compound & symmetry & method & calculated bandgap [eV] & experiment \\
\hline
monoclinic SiP2O7 & P21/c & HSE06 & 8.33 & - \\
F4LaTl & Pnma & HSE06 & 4.91 & - \\
CuMn3Ni2O24P6 & R3 & HSE06 & 1.09 & - \\
FeMgMnO6Ta & R3 & r2SCAN+U & 2.06 & - \\
dolomite-type barium titanium borate & - & r2SCANh & 3.89 & - \\
Sr4Se3S & Pm-3m & G0W0 with spin-orbit coupling & 3.99 & - \\
ordered PbHf0.5Zr0.5O3 & R3 & G0W0 with spin-orbit coupling & 4.22 & - \\
tetragonal double perovskite GaO6SbSr2 & - & HSE06 & 3.21 & band gap 3.52 eV (powder, 295 K, diffuse reflectance) \\
Cs2Se4Si & C2/m & HSE06 & 2.88 & - \\
BeZnSi2P4 & I-4 & G0W0 with spin-orbit coupling & 2.15 & - \\
BeLa2O5Sr & Pna2_1 & HSE06 & 5.55 & - \\
MgB4 & Pnma & DD-r2SCANH & 0.76 & - \\